Simulation summary

DFT-HSE06 gives stishovite (SiO₂) a calculated largest E_g near the Fermi energy of 7.663 eV and a calculated gap between the highest occupied and lowest unoccupied levels of 7.663 eV. Experiment gives it an optical gap of 8.75 eV (single crystal, 290 K, optical absorption threshold). DD-PBE0 gives Mn substituting for Ge in α-GeSe (space group Pnma) (1 in 16) a calculated largest E_g near the Fermi energy of 1.173 eV, a calculated gap between the highest occupied and lowest unoccupied levels of 1.173 eV, a cell spin magnetic moment of 5 μB and a largest on-site spin moment of 4.360 μB. In the lab, undoped GeSe (Pnma) shows a band gap of 1.0 eV (single crystal, optical absorption).